DFT results

With PBEsol, we obtain for a (112̄0)-oriented surface of Pb₂CGe (#160) (6.2-Å-thick slab) (remark: doubtful: it includes the strain energy of another functional's geometry) a surface energy of -0.18 J/m².

Calculations on a (111)-oriented surface of Ge (13.1 Å thick hydrogen-passivated film) with PBE yield an electron affinity of 3.80 eV.

With HSE06, we obtain for the (0001) surface of SnO2 (P3221) (6.3 Å film) a computed band gap of 2.92 eV. In the lab, bulk SnO2 (rutile, P42/mnm) shows a band gap of 3.6 eV (direct, low temperature).

With PBE+D3(BJ), we obtain for a (101̄0)-oriented surface of In₃AlGa₂P₃As₃ (#157) (6.2-Å-thick slab) an ionization energy of 5.25 eV.

With B3LYP, we obtain for In₄AlGaP₃As₃ (#8) (remark: doubtful: it includes the strain energy of another functional's geometry) an energy of mixing from In4Ga2P3As3 and In4Al2P3As3 in the Cm structure of 0.484 meV/atom.

Calculations on Nb12Al2GaSn (Fm-3) with r2SCAN yield a computed band gap of 0.00 eV.

With PW91, we obtain for Li3Mg5 (Im-3m) a computed band gap of 0.00 eV.

With PBEsol, we obtain for a (112̄0)-oriented surface of YAl₂Si₂ (#164) (6.3-Å-thick slab) a density of states at the Fermi level of 0.318 states/eV per atom.

Calculations on CrPtTe2 (P-3m1) with PBEsol yield a volume of 21.1 Å³ per atom.

Calculations on a (001)-oriented surface of pyrite-type AuSb₂ (10.0-Å-thick slab) with r2SCAN+rVV10 (remark: doubtful: it includes the strain energy of another functional's geometry) yield a surface energy of 0.55 J/m².

Calculations on a (111)-oriented surface of L12 PdCu₃ (6.4-Å-thick slab) with PBE yield a mean distance to the nearest neighbour of 2.592 Å, a distance between the film's outermost nuclei of 4.292 Å and a shortest distance between two atoms of 2.575 Å.

With SCAN, we obtain for a (010)-oriented surface of Ga₂AlPAs₂ (#8) (5.9-Å-thick slab) (remark: doubtful: it includes the strain energy of another functional's geometry) a surface energy of 0.88 J/m².

With r2SCAN+rVV10, we obtain for a substitutional arsenic impurity at the tellurium site (AsTe) (site 3 of 9) in Bi₂Sb₄Te₉ (#1) (on 1 of 18 sublattice sites) (remark: doubtful: it includes the strain energy of another functional's geometry) a substitution energy of 0.89 eV.

With PBEsol, we obtain for a (001)-oriented surface of WTiIr₂O₈ (#71) (9.8-Å-thick slab) a mean distance to the nearest neighbour of 1.941 Å, a distance between the film's outermost nuclei of 8.869 Å and a shortest distance between two atoms of 1.834 Å.

Calculations on the (100) surface of Cr2Tl (I4/mmm) (7.6 Å film) with PBE (remark: doubtful) yield a density of states within about 0.2 eV of the Fermi level of 0.866 states/eV per atom.

Calculations on Li₃Bi (#71) with PBEsol yield a volume of 18.3 Å³ per atom.

Calculations on Mg₂CdO₃ (#11) with SevenNet-l3i5+D3(BJ) (machine-learned potential) yield a volume of 10.7 Å³ per atom.

With PBE, we obtain for a (112̄0)-oriented surface of AgInSTe (#160) (4.0-Å-thick slab) a computed smallest direct gap of 2.702 eV.

With PBEsol, we obtain for Mg7ZnO8 (P2/m) a lattice constant a of 5.165 Å, a lattice constant b of 2.984 Å, a lattice constant c of 9.889 Å and a β of the conventional cell of 100.0 °.

With PBEsol, we obtain for Ca3NAs (Pnma) a lattice constant a of 6.646 Å, a lattice constant b of 9.443 Å, a lattice constant c of 6.645 Å, a density of 3.332 g/cm³, a mean distance to the nearest neighbour of 2.508 Å and a mean distance from As to its 12 nearest neighbours of 3.337 Å. As measured, it has a = 6.725, b = 9.54, c = 6.73 Å (diffraction, on the paper's own axes).

Calculations on the (100) surface of InGa2B2P5 (I-4m2) (7.2 Å film) with MACE-MPA-0 (machine-learned potential) yield a surface energy of 0.55 J/m².

Calculations on the (110) surface of half-Heusler TiPtGe (F-43m) (10.5 Å film) with optB88-vdW (remark: doubtful: it includes the strain energy of another functional's geometry) yield a surface energy of 2.08 J/m².

Calculations on a neutral oxygen interstitial defect (Oᵢ) in GdPtBi (#216) (24-atom simulation cell) with r2SCAN (remark: doubtful) yield a net spin moment of the cell of 56.66 μB and a largest spin moment on one atom of 7.034 μB.

Calculations on a (100)-oriented surface of rutile GeO₂ (#136) (13.3-Å-thick slab) with PBEsol yield a computed band gap of 1.97 eV. Experimentally, bulk GeO2 (rutile, P42/mnm) has a band gap of 4.68 eV (10 K, optical absorption).